DFT results

Ti₃Mo₂Cu [P3̄m1], in the Ti₃Ni₂Cu lattice by r2SCAN -> density of states within about 0.2 eV of the Fermi level 0.740 states/eV per atom
UCoP₂ [I4/mmm] by PBEsol+SOC -> density of states within about 0.2 eV of the Fermi level 1.406 states/eV per atom, largest spin moment on one atom 0.611 μB, largest orbital moment on one atom, in size 0.688 μB
NbAg₃ [Fm3̄m] by r2SCAN -> density of states within about 0.2 eV of the Fermi level 0.423 states/eV per atom, mean Fermi velocity 4.146 10⁵ m/s
Pb₂CSn [Ama2], (001) biaxial strain, ε = +1.5% by GAM -> density of states within about 0.2 eV of the Fermi level 0.333 states/eV per atom
NiCu₂Sn₄ [C2/m] by HSE06 -> density of states within about 0.2 eV of the Fermi level 0.276 states/eV per atom, shear modulus (Hill average) 42.05 GPa, Young's modulus (Hill average) 108.4 GPa, Poisson's ratio (Hill average) 0.289, longitudinal speed of sound in a polycrystal 4.151 km/s, transverse speed of sound in a polycrystal 2.261 km/s
Co₄CuAl₅ [R3̄m] by LDA -> density of states within about 0.2 eV of the Fermi level 0.537 states/eV per atom
rutile VO₂ [P4₂/mnm], uniaxial strain ∥ [110]: -1.2% by vdW-DF-cx -> density of states within about 0.2 eV of the Fermi level 0.504 states/eV per atom, spin polarisation near the Fermi level 95.12 %, largest spin moment on one atom 1.021 μB
Fe₆Si [R3̄m] by PBEsol -> density of states within about 0.2 eV of the Fermi level 0.886 states/eV per atom, spin polarisation near the Fermi level 37.53 %, largest spin moment on one atom 2.254 μB, magnetocrystalline anisotropy (positive for an easy axis) 0.038 meV/atom, magnetocrystalline anisotropy per volume (positive for an easy axis) 0.564 MJ/m³, orbital moment of the most magnetic element 0.039 μB
ZrNiGa [P6̄2m], in the TiNiGa lattice by PBEsol -> density of states within about 0.2 eV of the Fermi level 0.526 states/eV per atom
TaPt₂S₂Se₄ [P3m1], uniaxial strain ∥ [112̄0]: +2% by HSE06+D3(BJ) -> density of states within about 0.2 eV of the Fermi level 0.189 states/eV per atom
Y₃PdNiCuSi₃ [P6̄] by MS1 -> density of states within about 0.2 eV of the Fermi level 0.284 states/eV per atom
Pt₆Cu₂Zn [Fmmm] by PBEsol -> density of states within about 0.2 eV of the Fermi level 0.917 states/eV per atom, shear modulus (Hill average) 77.56 GPa, Young's modulus (Hill average) 210.2 GPa, Poisson's ratio (Hill average) 0.355, longitudinal speed of sound in a polycrystal 4.379 km/s, transverse speed of sound in a polycrystal 2.077 km/s
MoPt3Co2 [P-6m2] by r2SCAN -> density of states within about 0.2 eV of the Fermi level 0.956 states/eV per atom, spin polarisation near the Fermi level -37.67 %, largest spin moment on one atom 2.136 μB
Pt₂NiAl₃ [P4̄m2], at 8 GPa by WC -> density of states within about 0.2 eV of the Fermi level 0.485 states/eV per atom
Ge3Si6C [R3m], +2% biaxial strain in the (0001) plane by LDA -> density of states within about 0.2 eV of the Fermi level 0.058 states/eV per atom
CrIr₃Rh₂ [Amm2] by r2SCAN -> density of states within about 0.2 eV of the Fermi level 0.993 states/eV per atom
ScFeMo₄ [C2/m] by r2SCAN -> density of states within about 0.2 eV of the Fermi level 0.868 states/eV per atom, spin polarisation near the Fermi level 13.70 %, largest spin moment on one atom 2.773 μB
A15 V₃Sn, uniaxial strain ∥ [111]: -2.4% by LDA -> density of states within about 0.2 eV of the Fermi level 1.554 states/eV per atom
1T-Nb₂CS₂ [P3̄m1], +1.5% shear deformation between [11̄00] and [0001] by optB88-vdW -> density of states within about 0.2 eV of the Fermi level 0.306 states/eV per atom
PbTeS₄ [P2/m] by LDA -> density of states within about 0.2 eV of the Fermi level 0.253 states/eV per atom
MgCu₄P₂ [R3̄m], uniaxial strain ∥ [112̄0]: +1% by r2SCAN -> density of states within about 0.2 eV of the Fermi level 0.131 states/eV per atom, energy relative to the unstrained cell 0.220 meV/atom, uniaxial stress, positive in tension 0.824 GPa
Hf₂CrMn₃ [R3̄m], (101̄0) in-plane biaxial strain of +2.4%, no out-of-plane cell relaxation by r2SCAN (remark: doubtful) -> density of states within about 0.2 eV of the Fermi level 0.538 states/eV per atom, spin polarisation near the Fermi level 29.01 %, largest spin moment on one atom 2.549 μB
InGa3PNSb2 [Pmm2], on the lattice of InGa3PNAs2 by PBEsol -> density of states within about 0.2 eV of the Fermi level 0.236 states/eV per atom
L10 FePt [P4/mmm] by r2SCAN -> density of states within about 0.2 eV of the Fermi level 0.618 states/eV per atom, mean Fermi velocity 5.311 10⁵ m/s, spin polarisation near the Fermi level -55.07 %, largest spin moment on one atom 3.241 μB [measured: ordered moment = 2.8 μB (for Fe, by neutron diffraction, on a bulk sample)]